crystal & space group & case & theory & remark & result & experimental value \\
\hline
(1 1 1) L12-ordered Au$_{3}$Cu surface & - & 9.2 Å thick film & DFT (r2SCAN) & - & calculated band gap 0.00 eV & bulk Au3Cu (ordered L1_2, Pm-3m): band gap = 0 eV (metallic, no gap) \\
MnP2GeSe6 & - & neutral Se-on-P antisite in a sheet, 30-atom cell & PBE+U & - & total spin moment m$_{s}$ of the cell 14 Bohr magnetons; maximum local spin moment 4.386 Bohr magnetons & - \\
Mg$_{3}$CdZn$_{2}$O$_{6}$ & P3m1, trigonal & - & DFT-LDA & - & unit cell dimension a 3.262 Å; c-axis length 15.79 Å & - \\
MgGaAlO$_{4}$ & Imma, orthorhombic & neutral aluminum-on-magnesium antisite, 28-atom cell, chemical potentials of the pure elements & PBE+D3(BJ) & doubtful: it includes the strain energy of another functional's geometry & formation energy E$_{f}$ 2.04 eV & - \\
HfTiN & Pmn2$_{1}$, orthorhombic & - & DFT (PBEsol) & - & unit cell dimension a 3.118 Å; b 5.142 Å; c-axis length 5.072 Å; density ρ 9.817 g/cm³; mean nearest-neighbour (NN) spacing 2.123 Å; closest atom–atom distance 2.085 Å & - \\
ZrGa2-type TiAl$_{2}$ & - & - & EAM (force field) & - & cell volume per atom 16.6 Å3/atom & volume = 16.09 Å³/atom (diffraction) \\
MgSbSe3 & R-3 & sheet, 3 layers & PBE+D3(BJ) & - & cleavage energy E$_{cl}$ 0.37 J m⁻² & - \\
WMo$_{3}$S$_{6}$Se$_{2}$ & Pmm2, orthorhombic & - & DFT (PBEsol) & - & calculated widest gap in the density of states around E$_{F}$ 0.854 eV; calculated energy of the lowest unoccupied state relative to the highest occupied state 0.854 eV & - \\
InAlP2 & Pmn21 & (100) surface, 4.0 Å film & DFT (r2SCAN) & - & calculated band gap 2.40 eV & Al0.5In0.5P (alloy, F-43m): smallest direct gap = 2.61 eV (film, 6e+17 carriers per cm³, p-type cladding layer in laser structure, photoreflectance) \\
zinc-blende AlP & F-43m & - & DFT (PBEsol) & - & mean clamped-ion dielectric constant 8.320; mean long-wavelength refractive index 2.884; n$_{e}$ − n$_{o}$ 0.000 & electronic permittivity = 7.6 (cubic), refractive index = 3 (zincblende, at 500 nm) \\
WAsBr & Pm, monoclinic & sheet, 1-layer & rev-vdW-DF2 & - & cleavage energy E$_{cl}$ 0.66 J m⁻² & - \\
ScGaN2 & Imma & neutral Ga vacancy (site 1 of 2), 32-atom cell & DFT (r2SCAN) & - & calculated widest gap in the density of states around E$_{F}$ 1.312 eV; calculated energy of the lowest unoccupied state relative to the highest occupied state 0.000 eV & - \\
(0 0 1) SnGe surface & Pmma, orthorhombic & 12.3 Å film with H-terminated surfaces & DFT-LDA & - & ionisation energy 4.55 eV & - \\
(0 0 1) GaAl$_{2}$As$_{3}$ surface & Immm, orthorhombic & 11.2 Å thick film & DFT-LDA & - & surface energy γ 0.92 J m⁻² & - \\
PdAg2ZnAl4 & Amm2 & - & DFT (PBEsol) & - & density of states N(E) averaged over approximately E$_{F}$ ± 0.2 eV 0.238 states/eV per atom & - \\
(1 1 0) Ti$_{4}$CN$_{3}$ surface & P4/mmm, tetragonal & 6.4 Å thick film & DFT (PBE) & - & mean nearest-neighbour (NN) spacing 2.067 Å; distance between the top and bottom atomic planes of the slab 4.459 Å; closest atom–atom distance 1.989 Å & - \\